Computed values

GFN1-xTB (tight binding) predicts that ordered In₀.₇₅Al₀.₂₅N (Pm) (uniaxial [010] strain of -0.75%) has a volume of 16.0 Å³ per atom.

Measurements on HfN (Fm-3m) find a volume of 11.53 Å³/atom (diffraction). DFT (PBE) predicts that rock-salt HfN (Fm-3m) has a volume of 11.5 Å³ per atom.

DFT (r2SCAN) gives TiHfY₂O₇ (Cm) (under 5 GPa pressure) a volume of 12.2 Å³ per atom.

DFT (r2SCAN) gives Ti₂ZrPb₃O₉ (Pm) a volume of 13.6 Å³ per atom.

optB88-vdW predicts that GeSSe (P3m1) has a volume of 22.1 Å³ per atom.

DFT (PBEsol) gives HfZrO4 (Pc) (at 2.5 GPa) a volume of 11.3 Å³ per atom.

Experiment gives unstrained SiO2 (P3221) a volume of 12.55 Å³/atom (diffraction). DFT (PBEsol) gives silica (I4/mmm) (uniaxial [100] strain of -1%) a volume of 17.6 Å³ per atom.

PET-OMat-S (machine-learned potential) predicts that GeTi₃O₈ (C2) has a volume of 24.0 Å³ per atom.

DFT (r2SCAN) predicts that LiNiAl2 (Fm-3m) has a volume of 12.5 Å³ per atom.

In experiments on unstrained MgTi2O5 (Cmcm), the volume is 11.37 Å³/atom (diffraction). DFT (PBE) gives karrooite (magnesium dititanate) (Cmcm) ((001) plane strained biaxially by -1%) a volume of 11.5 Å³ per atom.

Stillinger-Weber (force field) predicts that HgZn3S4 (Pm) (at 1.5 GPa) has a volume of 20.7 Å³ per atom.

DFT (PBEsol) gives YScO₃ (P6₃/mmc) a volume of 13.8 Å³ per atom.

PET-MAD-S 1.6 (machine-learned potential) gives In2GaAl2N5 (R3m) a volume of 12.6 Å³ per atom.

DFT (PBEsol) predicts that TiNb₂Hf₂C₅ (I4mm) (under 6 GPa pressure) has a volume of 11.1 Å³ per atom.

Measurements on unstrained LaAlO3 (Pm-3m) find a volume of 11.08 Å³/atom (diffraction). MACE-MPA-0+D3(BJ) (machine-learned potential) predicts that cubic LaAlO3 (Pm-3m) (+2.25% biaxial strain in the (001) plane) has a volume of 11.2 Å³ per atom.

DFT (r2SCAN) gives H2ZrTeO6 (R-3) (at 8 GPa) a volume of 8.9 Å³ per atom.

PET-OMat-S (machine-learned potential) predicts that D022 GaMn₃ (uniaxial [100] strain of +1%) has a volume of 12.4 Å³ per atom.

PET-OMat-S (machine-learned potential) gives anti-CdI2-type dititanium oxide (under 6 GPa pressure) a volume of 11.9 Å³ per atom.

GFN1-xTB (tight binding) gives ordered Hf₀.₂₅Ti₀.₇₅O₂ (P2) a volume of 9.7 Å³ per atom.

Experimentally, PtSi (Pnma) has a volume of 14.95 Å³/atom (diffraction). DFT (LDA) gives platinum silicide (F4̄3m) a volume of 19.1 Å³ per atom.

When Mg2EuSb2 (P-3m1) is measured, the volume is 29.49 Å³/atom (diffraction). DFT (PBE) predicts that Mg₂EuSb₂ (P3̄m1) has a volume of 29.6 Å³ per atom.

DFT (r2SCAN) gives TiSiGeNbO8 (I-4m2) a volume of 10.7 Å³ per atom.

r²SCAN+rVV10 predicts that PtWS₂Se₂ (C2/m) (under 3 GPa pressure) has a volume of 19.3 Å³ per atom.

In experiments on unstrained Ti2N (P42/mnm), the volume is 12.37 Å³/atom (diffraction). DFT (PBE) predicts that ε-Ti2N (P42/mnm) (-2.4% biaxial strain in the (001) plane) has a volume of 12.0 Å³ per atom.